With DFT (PBE), we obtain for ScAuGe [P6₃mc] a lattice parameter a of 4.365 angstrom, a c-axis length of 6.905 angstrom, a crystal density of 9.170 g/cm3, a mean nearest-neighbour (NN) spacing of 2.696 angstrom and a minimum distance between any two atoms of 2.613 angstrom. As measured, ScAuGe (P63mc) has a = 4.308, c = 6.846 Å (X-ray diffraction).

Calculations on Ca_Ba in Ba₂ZrPbO₆ [Fm-3m] (1/8 substitution) with DFT (PBEsol) yield a lattice parameter a of 8.428 angstrom, an avg. dopant–NN distance (12 neighbors) of 2.942 angstrom and a ΔV/V (per-atom volumes) of -0.717 %.

With PBE+D3(BJ), we obtain for Sb_Te (site 1 of 4) in W₃MoSe₄Te₄ [Cm] (dopant: Sb, 12.5%) a lattice parameter a of 27.34 angstrom, a length of lattice vector b of 3.371 angstrom, a c-axis length of 5.846 angstrom, an avg. dopant–NN distance (3 neighbors) of 2.773 angstrom and a ΔV/V (per-atom volumes) of -0.651 %.

With DFT (PBEsol), we obtain for CuAu-I ordered In₀.₅Ga₀.₅As [P-4m2] a lattice parameter a of 4.145 angstrom, a c-axis length of 5.911 angstrom, a crystal density of 5.467 g/cm3, a mean nearest-neighbour (NN) spacing of 2.513 angstrom and a mean nearest-neighbour (NN) distance of arsenic for a coordination number of 4 of 2.547 angstrom.

Calculations on In_Mg in eta-MgZn₂ (1/12 substitution) with DFT (PBEsol) yield a lattice parameter a of 5.149 angstrom, a c-axis length of 8.363 angstrom, an avg. dopant–NN distance (16 neighbors) of 3.073 angstrom and a ΔV/V (per-atom volumes) of 0.808 %.

Calculations on 3R-MoTe2 [R3m] with r2SCAN+rVV10 yield a lattice parameter a of 3.546 angstrom, a c-axis length of 21.34 angstrom, a crystal density of 7.528 g/cm3, a mean nearest-neighbour (NN) spacing of 2.721 angstrom and an average interlayer spacing of 7.112 angstrom. In the lab, MoTe2 (P63/mmc) shows a density of 7.7 g/cm³.

Calculations on O substituting for N (next to 2 Nb, 3 Ta and 1 Ti) in TiTa2Nb2N5 [C2/m] (10% O) with DFT (PBEsol) yield a lattice parameter a of 9.737 angstrom, a length of lattice vector b of 4.350 angstrom, a c-axis length of 6.874 angstrom, an avg. dopant–NN distance (6 neighbors) of 2.322 angstrom and a ΔV/V (per-atom volumes) of 0.638 %.

Calculations on fluorite-type SrF₂ with DFT (PBE) yield a lattice parameter a of 5.857 angstrom, a crystal density of 4.152 g/cm3, a mean nearest-neighbour (NN) spacing of 2.536 angstrom and a minimum distance between any two atoms of 2.536 angstrom. Experimentally, it has a = 5.713 Å (diffraction) and a density of 4.24 g/cm³ (fluorite).

Calculations on CsPbCl₃ [R3m] with DFT (PBEsol) yield a lattice parameter a of 7.944 angstrom, a c-axis length of 9.733 angstrom, a crystal density of 4.181 g/cm3, a mean nearest-neighbour (NN) spacing of 3.029 angstrom and a mean nearest-neighbour (NN) distance of lead for a coordination number of 3 of 2.809 angstrom. Measurements on CsPbCl3 (cubic perovskite, Pm-3m) find a density of 4.168 g/cm³ (323 K, X-ray density).

With DFT (PBEsol), we obtain for MgSc₂Se₄ spinel a lattice parameter a of 11.10 angstrom, a crystal density of 4.182 g/cm3, a mean nearest-neighbour (NN) spacing of 2.593 angstrom and a mean nearest-neighbour (NN) distance of magnesium for a coordination number of 4 of 2.555 angstrom. In experiments on MgSc2Se4 (Fd-3m), a = 11.118 Å (spinel).

Calculations on TaNbW5Mo [R3m] with r2SCAN meta-GGA yield a lattice parameter a of 4.525 angstrom and a c-axis length of 22.14 angstrom.

With DFT (PBE), we obtain for N_O (site 3 of 4) in LiScBi₂O₇ [C2] (dopant: N, 14.3%) (remark: doubtful) a lattice parameter a of 7.141 angstrom, a length of lattice vector b of 8.372 angstrom and a ΔV/V (per-atom volumes) of 3.924 %.